DFT results

r²SCAN run on A15 Mo3Ga (Pm-3n) finished: atomic volume = 15.1 Å^3/atom [expt.: volume = 15.05 Å³/atom (35 K, diffraction)]
SCAN run on GaS₉SbTb₄ (Aea2) finished: a-axis lattice constant = 13.498 angstrom, b-axis length = 13.841 angstrom, c lattice constant = 14.093 angstrom [expt.: a = 13.53, b = 13.85, c = 14.05 Å (293 K, diffraction, on the paper's own axes)]
BEEF-vdW run on B1 dysprosium arsenide finished: a-axis lattice constant = 5.833 angstrom [expt.: a = 5.79 Å (NaCl type, 298 K)]
revTPSS run on zinc bromide (I4₁/acd) (remark: it relaxed far from the starting structure) finished: a-axis lattice constant = 13.048 angstrom, c lattice constant = 21.249 angstrom [expt.: a = 11.389, c = 21.773 Å (diffraction)]
HSE06+D3 run on kyawthuite (bismuth antimonate) (remark: the highest polar mode's) finished: transverse optical phonon frequency at the Γ point = 734 cm⁻¹
optB88-vdW run on germanium-I (remark: without LO-TO splitting) finished: top zone-centre optical mode = 272 cm⁻¹ [expt.: highest zone-centre phonon = 301 cm⁻¹ (Raman spectroscopy)]
vdW-DF3-opt2 run on GaS₉SbSm₄ (Aea2) finished: atomic volume = 22.5 Å^3/atom [expt.: volume = 22.52 Å³/atom (293 K, diffraction)]
GGA-PBE run on cassiterite (tin dioxide) (remark: the highest of several in any direction) finished: LO(Γ) frequency = 681 cm⁻¹
r²SCAN run on sodium magnesium fluoride (Pnma) finished: theoretical smallest valence-to-conduction band separation at the same k-point = 8.04 eV
revTPSS run on rutile TiO2 (P42/mnm) finished: theoretical energy band gap = 1.99 eV [expt.: band gap = 3.0 eV (rutile, direct)]
B3LYP run on AsCNb₂ MAX phase (P6₃/mmc) finished: isotropic modulus of rigidity = 133 GPa, polycrystalline Young's modulus E = 328 GPa, polycrystalline Poisson's ratio ν = 0.235, C11 = 352 GPa, C12 = 112 GPa, C13 = 139 GPa
r2SCAN0 run on zabuyelite (lithium carbonate) (C2/c) finished: atomic volume = 9.5 Å^3/atom [expt.: volume = 9.73 Å³/atom (diffraction)]
revPBE run on CdI2-type manganese(II) iodide (remark: it relaxed far from the starting structure; in its own antiferromagnetic order) finished: magnetization M = 0.00 Bohr magnetons per atom
RPBE run on LaAl (Cmcm) finished: a-axis lattice constant = 9.566 angstrom, b-axis length = 7.837 angstrom, c lattice constant = 5.832 angstrom
r²SCAN run on ScAlO3 perovskite (Pnma) finished: energy required to separate the solid into free neutral atoms = 6.79 eV atom⁻¹
GGA-PBE run on olivine lithium iron phosphate finished: heat of formation = -1.93 eV atom⁻¹ [expt.: formation enthalpy = -2.393 eV/atom (triphylite, 298 K)]
PBEsol, harmonic, on the crystal relaxed again in that run on tarapacaite (potassium chromate) (remark: without LO-TO splitting) finished: top zone-centre optical mode = 959 cm⁻¹
r²SCAN run on CsCl-type FeTi finished: Ti spin moment = 0.00 μ_B, Fe spin moment = 0.00 μ_B
r2SCAN+D3 run on monoclinic chromium(II) sulfide (remark: D3 may have made this false) finished: heat of formation = -0.95 eV atom⁻¹ [expt.: formation enthalpy = -155.65 kJ/mol, or -0.8066 eV/atom (monoclinic, 298 K)]
LDA run on rhombohedral SbI3 (R-3) finished: a-axis lattice constant = 7.283 angstrom, c lattice constant = 19.881 angstrom [expt.: a = 7.466, c = 20.89 Å (BiI3 type, rhombohedral, hexagonal axes)]
rev-vdW-DF2 run on α-CdSO4 (Pmn21) finished: heat of formation = -1.43 eV atom⁻¹ [expt.: formation enthalpy = -933.2 kJ/mol, or -1.612 eV/atom (powder, standard thermochemical table)]
revPBE+D3 run on half-Heusler NiSbY finished: atomic volume = 20.4 Å^3/atom [expt.: volume = 20.96 Å³/atom (diffraction)]
G0W0 and the Bethe-Salpeter equation, for the lowest exciton, which may be dark or indirect run on GaKSe₄Sn (I222), at the r2SCAN+rVV10 geometry finished: theoretical optical gap E_opt = 2.94 eV [expt.: GaKSe4Sn (β, monoclinic): band gap = 1.73 eV (composition K0.996Ga1.038Sn0.963Se4)]
HSE run on MgCu2-type HfMo₂ finished: a-axis lattice constant = 7.506 angstrom [expt.: a = 7.555 Å (η, MgCu2 type)]